Calculated properties

At the r2SCAN+SOC level, Y2Ag3Pt3P2 (Fmm2, no. 42) shows a V/N of 18.4 Å³ per atom.
At the PBEsol level, BeSn4SSe4 (R3m, no. 160) (keeping the BeZn4SSe4 lattice) shows a density of states within about 0.2 eV of the Fermi energy of 0.465 states/eV per atom.
In experiments on Ti3Pt (Pm-3n) at ambient pressure, the volume is 15.91 Å³/atom (diffraction). According to MEAM (force field), Ti3Pt (Pm-3n, no. 223) (at 4.5 GPa) has a V/N of 16.1 Å³ per atom.
According to r2SCAN+SOC, WTaC2 (Pmm2, no. 25) has a V/N of 10.9 Å³ per atom.
According to PET-OMAD-S+D3(BJ) (machine-learned potential), β-indium monoselenide (under uniaxial strain of +0.5% in the [11-20] direction) has a V/N of 27.6 Å³ per atom.
According to r2SCAN, Pd2AgZn (P4/mmm, no. 123) has a V/N of 15.0 Å³ per atom.
According to PBEsol, CaIrGe2 (R-3m, no. 166) (remark: without LO-TO splitting) has a highest phonon wavenumber at q = 0 (without LO–TO splitting) of 222 cm⁻¹.
At the PBEsol level, rubidium arsenate (P6_3, no. 173) shows a minimum optical phonon frequency ω_min at the Γ point (imaginary modes negative) of 41.73 cm⁻¹, a mean high-frequency relative permittivity of 2.246, a long-wavelength index of refraction (isotropic average) of 1.499 and a birefringence Δn (ne − no) of 0.017.